{"formula": "UWC₂", "sg": "Pnma, #62", "xc": "r²SCAN", "cell volume per atom [Å³/atom]": 12.7}
{"formula": "wurtzite LiBr", "sg": "P6₃mc, #186", "xc": "r2SCAN+D4", "cell volume per atom [Å³/atom]": 24.7, "experimental value": "LiBr (Fm-3m): volume 20.81 Å³/atom (diffraction)"}
{"formula": "Er₂Pd₂In", "sg": "P4/mbm, #127", "xc": "PBE", "cell volume per atom [Å³/atom]": 21.8}
{"formula": "Cs₂WCl₆", "sg": "I4/mmm, #139", "xc": "r2SCAN+rVV10", "cell volume per atom [Å³/atom]": 29.3, "experimental value": "Cs2WCl6 (Fm-3m): volume 29.87 Å³/atom (293 K, diffraction)"}
{"formula": "GdHO", "sg": "F4̄3m, #216", "xc": "PBE", "cell volume per atom [Å³/atom]": 13.0}
{"formula": "SrCa₃MnO₅", "sg": "Cm, #8", "xc": "r2SCAN+U", "cell volume per atom [Å³/atom]": 13.9}
{"formula": "Ni₃Pd₃In₂Si", "sg": "P6̄2m, #189", "xc": "r²SCAN", "cell volume per atom [Å³/atom]": 14.7}
{"formula": "KCu3S2", "sg": "C2/m", "xc": "PBE", "cell volume per atom [Å³/atom]": 18.3, "experimental value": "volume 18.23 Å³/atom (diffraction)"}
{"formula": "BaZnSi", "sg": "P6₃/mmc, #194", "xc": "r²SCAN", "cell volume per atom [Å³/atom]": 26.8, "experimental value": "volume 26.90 Å³/atom (diffraction)"}
{"formula": "Rb₂CuMnCl₆", "sg": "I4/mmm, #139", "xc": "PBE", "cell volume per atom [Å³/atom]": 26.6}
{"formula": "Rb₂LiVI₆", "sg": "C2/m, #12", "xc": "r2SCAN+rVV10", "cell volume per atom [Å³/atom]": 37.3}
{"formula": "ReCl₅", "sg": "C2/c, #15", "xc": "r2SCAN+rVV10", "cell volume per atom [Å³/atom]": 23.9}
{"formula": "LaTiO₂N", "sg": "P2₁2₁2₁, #19", "xc": "PBE", "cell volume per atom [Å³/atom]": 12.6}
{"formula": "Ni₂Cr₂O₇", "sg": "P3̄1m, #162", "xc": "r2SCAN+rVV10", "cell volume per atom [Å³/atom]": 13.0}
{"formula": "Li₃MgPt₂Sb₂", "sg": "I4̄2d, #122", "xc": "r²SCAN", "cell volume per atom [Å³/atom]": 16.4}
{"formula": "CuIrS₃", "sg": "Cmc2₁, #36", "xc": "r2SCANh", "cell volume per atom [Å³/atom]": 16.1}
{"formula": "FeCl₃", "sg": "C2/m, #12", "xc": "r²SCAN", "cell volume per atom [Å³/atom]": 25.3, "experimental value": "FeCl3 (R-3): volume 23.04 Å³/atom (diffraction)"}
{"formula": "CaAlSi", "sg": "C2/m", "xc": "r²SCAN", "cell volume per atom [Å³/atom]": 21.6}
{"formula": "BaLaFeO₄", "sg": "I4mm, #107", "xc": "r2SCAN+U", "cell volume per atom [Å³/atom]": 14.5}
{"formula": "SrCaRhH5", "sg": "P4/nmm", "xc": "r²SCAN", "cell volume per atom [Å³/atom]": 12.7}
{"formula": "LiSiO", "sg": "P3̄m1, #164", "xc": "r2SCAN+rVV10", "cell volume per atom [Å³/atom]": 12.7}
{"formula": "WSeS", "sg": "R3̄m, #166", "xc": "r2SCAN+rVV10", "cell volume per atom [Å³/atom]": 20.4}
{"formula": "KGeBr₃", "sg": "Cmcm, #63", "xc": "r2SCAN+rVV10", "cell volume per atom [Å³/atom]": 29.6}
{"formula": "BaCu₂SnS₄", "sg": "P3₁21, #152", "xc": "HSE06", "cell volume per atom [Å³/atom]": 23.4}
{"formula": "GdRh₅H₃", "sg": "P31m, #157", "xc": "r²SCAN", "cell volume per atom [Å³/atom]": 12.2}
{"formula": "Ba₂LaBiO₆", "sg": "C2/m, #12", "xc": "PBE", "cell volume per atom [Å³/atom]": 17.4}
{"formula": "Fe2SbO6", "sg": "C2", "xc": "r2SCAN+U", "cell volume per atom [Å³/atom]": 10.7}
{"formula": "diaspore-type Co(OH)F", "xc": "r2SCAN+rVV10", "cell volume per atom [Å³/atom]": 9.2}
{"formula": "Na₅AuAs₂", "sg": "R3̄m, #166", "xc": "r2SCAN+rVV10", "cell volume per atom [Å³/atom]": 22.9}
{"formula": "Hf₃Ni₄Sb₄", "sg": "I4̄2m, #121", "xc": "r²SCAN", "cell volume per atom [Å³/atom]": 19.8}
{"formula": "CdGa₄Sb₄Te", "sg": "Cm, #8", "xc": "r2SCAN+rVV10", "cell volume per atom [Å³/atom]": 29.6}
{"formula": "Cs₃Cu₃As₂", "sg": "R3̄m, #166", "xc": "PBE", "cell volume per atom [Å³/atom]": 31.6}